First-principles data

Crystal  Symmetry  Theory  Result  observed
monoclinic CsSc<sub>16</sub>Te<sub>20</sub>  P2/m, monoclinic  r2SCAN+rVV10  net magnetization 0.00 μ_B/atom  -
C15 TiFe<sub>2</sub>  -  DFT (r2SCAN)  maximum local magnetic moment 2.49 μB; spontaneous magnetization 0.99 T; magnitude of the spin polarisation P at the Fermi energy 6 %  TiFe2 (P63/mmc): ordered moment 1.4 μB (for Fe, the largest, on the 6h site, at 4 K)
orthorhombic AgB<sub>3</sub>O<sub>5</sub>  P2<sub>1</sub>2<sub>1</sub>2, orthorhombic  hybrid DFT (HSE06)  net magnetization 0.00 μ_B/atom  -
rhombohedral Ga<sub>31</sub>SbAs<sub>8</sub>P<sub>24</sub>  R3m, rhombohedral  r2SCANh  mean atomic volume 20.9 A^3/atom  -
Ga5SbAs4  I-4  hybrid DFT (HSE06)  computed band gap E<sub>g</sub> 1.26 eV  -
TiVSi  P-62m  DFT (PBEsol)  net magnetization 0.16 μ_B/atom  -
orthorhombic Nb<sub>2</sub>Mo<sub>2</sub>O<sub>11</sub>  Pmn2<sub>1</sub>, orthorhombic  DFT (r2SCAN)  E<sub>f</sub> -2.44 eV atom⁻¹  -
orthorhombic VAlB<sub>4</sub>  Cmcm, orthorhombic  DFT (r2SCAN)  net magnetization 0.00 μ_B/atom  -